When P4Ti (Cmmm) is calculated with r2SCAN+D3(BJ), the density is 3.586 g/cm³, the mean distance to the nearest neighbour is 2.269 Å, the lattice constant a is 5.029 Å, the lattice constant b is 10.14 Å, the lattice constant c is 3.120 Å and the mean distance from the P site to its 2 nearest neighbours is 2.203 Å.
When γ-bismuth stannate (+1% uniaxial strain along [110]) is calculated with DFT-r2SCAN, the density is 8.433 g/cm³, the mean distance to the nearest neighbour is 2.132 Å, the shortest distance from Sn to its first shell of neighbours is 2.063 Å, the longest distance from Sn to its first shell of neighbours is 2.084 Å and the mean transverse strain is -0.299 %.
When CoFeInTi (F-43m) is calculated with DFT-PBEsol, the density is 8.661 g/cm³, the mean distance to the nearest neighbour is 2.585 Å, the lattice constant a is 5.970 Å and the mean distance from the In site to its 8 nearest neighbours is 2.585 Å.
When AuCuHfIn (F-43m) is calculated with DFT-r2SCAN, the density is 13.02 g/cm³, the mean distance to the nearest neighbour is 2.841 Å, the lattice constant a is 6.561 Å and the mean distance from the Au site to its 8 nearest neighbours is 2.841 Å.
When AuSb2U (P4/nmm) is calculated with DFT-PBEsol (remark: not the ground state), the density is 12.36 g/cm³, the mean distance to the nearest neighbour is 2.994 Å, the lattice constant a is 4.345 Å, the lattice constant c is 9.656 Å and the mean distance from the Au site to its 4 nearest neighbours is 2.892 Å. As measured, AuSb2U (P4/nmm) has a = 4.375, c = 9.831 Å.
We ran DFT-PBEsol on AuMn2S4Sn (I-42m) and found that its density is 5.306 g/cm³, its mean distance to the nearest neighbour is 2.364 Å, its lattice constant a is 5.489 Å, its lattice constant c is 11.51 Å and its mean distance from the Au site to its 4 nearest neighbours is 2.482 Å.
We ran DFT-PBEsol on Ta3Nb4Fe (P4/mmm) (spins alternating (110) planes) (remark: doubtful: differences from other cells or methods may come from unequal k-meshes, smearings or other settings) and found that its density is 12.12 g/cm³ and its mean distance to the nearest neighbour is 2.763 Å.
When Pd2Pt2Rh (C2/m) is calculated with DFT-r2SCAN, the density is 15.80 g/cm³, the mean distance to the nearest neighbour is 2.742 Å, the lattice constant a is 8.706 Å, the lattice constant b is 3.902 Å, the lattice constant c is 6.162 Å and the β of the conventional cell is 134.9 °.
When magnesium sulfide (MgS) (P3m1) is calculated with DFT-r2SCAN, the density is 2.062 g/cm³, the mean distance to the nearest neighbour is 2.451 Å, the lattice constant a is 4.010 Å, the lattice constant c is 45.63 Å and the mean distance from the Mg site to its 4 nearest neighbours is 2.452 Å. When MgS (NaCl type, Fm-3m) is measured, the density is 2.66 g/cm³.
When SSe4Te5Zr5 (P3m1) is calculated with r2SCAN+rVV10, the density is 5.709 g/cm³, the mean distance to the nearest neighbour is 2.777 Å, the lattice constant a is 3.865 Å, the lattice constant c is 32.42 Å and the mean distance from the Zr site to its 6 nearest neighbours is 2.789 Å.
We ran HSE06+D3 on BiSnTe3 (R-3) and found that its density is 6.612 g/cm³, its mean distance to the nearest neighbour is 2.833 Å, its lattice constant a is 7.481 Å, its lattice constant c is 22.09 Å and its mean distance from the Sn site to its 4 nearest neighbours is 2.754 Å.
We ran DFT-PBEsol on LiAgWO4 (I-4) and found that its density is 5.527 g/cm³, its mean distance to the nearest neighbour is 1.891 Å, its lattice constant a is 5.041 Å, its lattice constant c is 8.574 Å and its mean distance from the W site to its 4 nearest neighbours is 1.797 Å.